Task: estimate the PET-OMat-S+D3(BJ) (machine-learned potential) result for InGa5P5As (space group No. 156).
Answer: heat of formation -0.33 eV per atom

Task: estimate the r2SCAN meta-GGA result for YBiO4 (space group No. 13).
Answer: heat of formation -2.21 eV per atom

Task: estimate the DFT-LDA result for YCu3Si2 (space group No. 65) (remark: doubtful: it includes the strain energy of another functional's geometry).
Answer: heat of formation -0.44 eV per atom

Q: What does r2SCAN meta-GGA give for HfTaGe4 (space group No. 12)?
A: The volumetric mass density is 10.57 g cm⁻³, the ⟨d_NN⟩ is 2.774 Å, the a-axis lattice constant is 9.257 Å, the b-axis lattice constant is 3.427 Å, the unit-cell edge length c is 6.914 Å and the ∠(a, c) of the conventional cell is 111.5 deg.

Q: What does r2SCAN meta-GGA give for Al2Sc3N5 (space group C2/m)?
A: The CBM effective mass is 0.35 m0.

Q: What does r2SCAN meta-GGA give for MgLa2GeO6 (space group R-3) (+3% uniaxial strain along [11-20], other dimensions held) (remark: without LO-TO splitting)?
A: The maximum zone-center phonon frequency (no LO-TO splitting) is 692 cm⁻¹.

Task: estimate the r2SCAN meta-GGA result for TiSiC2 (space group No. 160).
Answer: calculated E_g 1.54 eV

Task: estimate the GGA-PBEsol result for Ti6ZnSn2 (space group No. 189).
Answer: heat of formation -0.27 eV per atom

Q: What does r2SCAN meta-GGA give for TiMo3Si2C6 (space group P3m1) (+1.5% uniaxial strain along [0001], other dimensions held)?
A: The calculated E_g is 0.00 eV.

Task: estimate the HSE06 hybrid DFT result for Na3Ag2AuF6 (space group No. 12) (+1.6% biaxial strain in the (001) plane, other dimensions held).
Answer: calculated E_g 3.46 eV

Task: estimate the Stillinger-Weber (force field) result for Hg2Cd2Se3Te (space group No. 115).
Answer: Hill shear modulus 21.84 GPa, modulus of elasticity (Hill average) 57.05 GPa, single-crystal elastic constant C11 77.72 GPa, single-crystal elastic constant C12 29.09 GPa, single-crystal elastic constant C13 38.44 GPa and single-crystal elastic constant C33 74.08 GPa

Task: estimate the PET-OMat-S (machine-learned potential) result for RuZn2Al6 (space group P-62m).
Answer: single-crystal elastic constant C44 17.36 GPa, Poisson's ratio (Voigt–Reuss–Hill average) 0.342, v_L (polycrystal) 5.444 km s⁻¹, speed of sound (shear waves, polycrystal) 2.666 km s⁻¹ and elastic Debye temperature θ_D 356.6 K

Task: estimate the r2SCAN meta-GGA result for Ga2BNP2 (space group No. 8).
Answer: CBM effective mass 0.34 m0

Q: What does HSE06 hybrid DFT give for La2PtTe (space group No. 166)?
A: The bulk modulus K is 61 GPa.

Task: estimate the DFT-LDA result for Y2ScZn (space group No. 99).
Answer: V/N 23.5 Å^3/atom

Task: estimate the vdW-DF3-opt2 result for Zn2Sn2AsSb3 (space group No. 5).
Answer: heat of formation -0.05 eV per atom

Q: What does PBEsol+SOC give for NbCr7 (space group I4/mmm)?
A: The mean density of states in a window of roughly ±0.2 eV centred on E_F is 0.671 states/eV per atom.

Q: What does r2SCAN meta-GGA give for Sc2Pt3Al (space group R-3m)?
A: The a-axis lattice constant is 5.404 Å, the unit-cell edge length c is 12.03 Å, the volumetric mass density is 11.50 g cm⁻³ and the ⟨d_NN⟩ is 2.668 Å.

Q: What does r2SCAN meta-GGA give for ordered Si0.5Ge0.5O2 (space group No. 1) (-0.5% biaxial strain in the (100) plane)?
A: The softest optical mode frequency at q = 0 (negative if unstable) is 65.83 cm⁻¹, the average high-frequency dielectric constant is 2.653 and the n_∞ (orientational average) is 1.629.

Task: estimate the HSE06 hybrid DFT result for Cs3AgTe (space group P63/m) (-0.5% uniaxial strain along [0001]).
Answer: V/N 50.3 Å^3/atom

Q: What does PET-OMat-S+D3(BJ) (machine-learned potential) give for GaAl2N3 (space group No. 129) (-1.2% biaxial strain in the (110) plane)?
A: The V/N is 8.5 Å^3/atom.

Task: estimate the rigid-ion Morse (force field) result for ordered Ba0.25Sr0.75O (space group No. 65).
Answer: V/N 17.9 Å^3/atom

Task: estimate the GGA-PBEsol result for Ti3VSi2 (space group No. 65).
Answer: heat of formation -0.59 eV per atom

Q: What does optPBE-vdW give for Hg3GeSe4 (space group No. 5) (remark: doubtful: it relaxed to a cell whose proportions differ from the given one's by over 8%)?
A: The heat of formation is -0.13 eV per atom.

Q: What does SevenNet-0 (machine-learned potential) give for TiPtNiZn (space group I-4m2) (remark: doubtful: it relaxed to a cell whose proportions differ from the given one's by over 8%)?
A: The V/N is 14.0 Å^3/atom.

Q: What does r2SCAN meta-GGA give for Ba2Zn4Al2SiGe (space group Amm2) (-2.25% uniaxial strain along [001], other dimensions held)?
A: The ⟨d_NN⟩ is 2.734 Å, the minimum first-shell distance around Ge is 2.593 Å and the longest center-to-vertex distance in the Ge coordination polyhedron is 2.675 Å.

Task: estimate the GGA-PBEsol result for ordered AgTe0.5S0.5 (space group No. 36).
Answer: elastic Debye temperature θ_D 159.3 K

Task: estimate the GGA-PBEsol result for Mn2Co3RuSn2 (space group No. 69).
Answer: V/N 13.5 Å^3/atom

Task: estimate the AM05 result for YZrFeAl3 (space group No. 160).
Answer: V/N 17.5 Å^3/atom

Measurements on ZrO2 (P42/nmc) find a band gap of 5.8 eV (tetragonal).
Task: estimate the TASK result for tetragonal ZrO2.
Answer: calculated E_g 5.19 eV

Task: estimate the HSE06 hybrid DFT result for ScZrCu4Ga2 (space group No. 187).
Answer: calculated E_g 0.00 eV

In the lab, unstrained CuAlO2 (delafossite 3R, R-3m) shows a highest zone-centre phonon of 773 cm⁻¹ (powder, 300 K, Raman spectroscopy).
Task: estimate the r2SCAN meta-GGA result for delafossite CuAlO2 (space group No. 166) (+1% biaxial strain in the (10-10) plane) (remark: without LO-TO splitting).
Answer: maximum zone-center phonon frequency (no LO-TO splitting) 756 cm⁻¹